- AlGa$_{7}$P$_{3}$As$_{5}$ [Cm], -1.5% uniaxial strain along [001]: DFT (PBE) lattice parameter along the a axis 26.26 Å, lattice parameter b 4.019 Å, length of lattice vector c 6.816 Å, density 4.551 g/cm³, average nearest-neighbour interatomic distance 2.414 Å, minimum first-shell coordination distance d$_{min}$ of As 2.442 Å
- Sr2NCl [R-3m], -1% biaxial strain in the (0001) plane: DFT (PBEsol) lattice parameter along the a axis 3.815 Å, length of lattice vector c 21.09 Å, density 4.212 g/cm³, average nearest-neighbour interatomic distance 2.709 Å, minimum first-shell coordination distance d$_{min}$ of Cl 3.090 Å, maximum first-shell Cl–neighbour separation r$_{max}$ 3.090 Å [expt.: unstrained Sr2NCl (R-3m): a = 3.889, c = 20.898 Å (powder diffraction)]
- NbBGe$_{2}$ [R3m], at 5 GPa: DFT (PBEsol) lattice parameter along the a axis 3.152 Å, length of lattice vector c 20.21 Å, density 7.131 g/cm³, average nearest-neighbour interatomic distance 2.348 Å, minimum first-shell coordination distance d$_{min}$ of B 2.200 Å, maximum first-shell B–neighbour separation r$_{max}$ 2.262 Å
- Pt2SiGe [Pmc21]: DFT (PBE) lattice parameter along the a axis 3.690 Å, lattice parameter b 6.102 Å, length of lattice vector c 5.741 Å, density 12.61 g/cm³, average nearest-neighbour interatomic distance 2.449 Å, minimum first-shell coordination distance d$_{min}$ of Pt 2.404 Å
- rhombohedral bismuth ferrite [R3c], +0.75% biaxial strain in the (0001) plane: DFT (PBEsol) lattice parameter along the a axis 5.587 Å, length of lattice vector c 13.55 Å, density 8.512 g/cm³, average nearest-neighbour interatomic distance 2.015 Å, minimum first-shell coordination distance d$_{min}$ of O 1.942 Å, maximum first-shell O–neighbour separation r$_{max}$ 2.454 Å [expt.: unstrained BiFeO3 (R3c): density 8.39 g/cm³ (polycrystal, X-ray); unstrained BiFeO3 (R3c): a = 5.58, c = 13.857 Å (powder X-ray diffraction)]
- cobalt platinum nickel silicide CoPtNi$_{2}$Si$_{4}$ [Pm]: DFT (PBE) lattice parameter along the a axis 5.254 Å, lattice parameter b 3.378 Å, length of lattice vector c 11.64 Å, density 7.781 g/cm³, average nearest-neighbour interatomic distance 2.306 Å, conventional unit cell angle β 90.14 °
- Co₂K₇RbO₆ [C2/m]: PBE+U lattice parameter along the a axis 11.82 Å, lattice parameter b 5.097 Å, length of lattice vector c 11.73 Å, conventional unit cell angle β 93.00 °
- gold gallium oxide AuGaO$_{2}$ [P4mm]: PBE+D3(BJ) lattice parameter along the a axis 3.777 Å, length of lattice vector c 3.707 Å, density 9.377 g/cm³, average nearest-neighbour interatomic distance 2.069 Å
- zirconium aluminum nitride Zr$_{4}$AlN$_{3}$ [P6$_{3}$/mmc], at 2.5 GPa: DFT (PBEsol) lattice parameter along the a axis 3.204 Å, length of lattice vector c 24.76 Å, density 6.547 g/cm³, average nearest-neighbour interatomic distance 2.337 Å, minimum first-shell coordination distance d$_{min}$ of Zr 2.239 Å, maximum first-shell Zr–neighbour separation r$_{max}$ 2.290 Å
- GdMn4Zn8 [I4/mmm]: PBE+U lattice parameter along the a axis 8.775 Å, length of lattice vector c 5.323 Å
- Mo$_{2}$RhNiAl$_{4}$ intermetallic [R$\bar{3}$m], at 12 GPa: DFT (PBE) lattice parameter along the a axis 4.232 Å, length of lattice vector c 20.51 Å, density 7.226 g/cm³, average nearest-neighbour interatomic distance 2.540 Å, minimum first-shell coordination distance d$_{min}$ of Rh 2.515 Å, maximum first-shell Rh–neighbour separation r$_{max}$ 2.581 Å
- holmium samarium cobalt phosphide HoSmCo$_{4}$P$_{4}$ [P4/mmm]: DFT (PBE) lattice parameter along the a axis 3.851 Å, length of lattice vector c 9.464 Å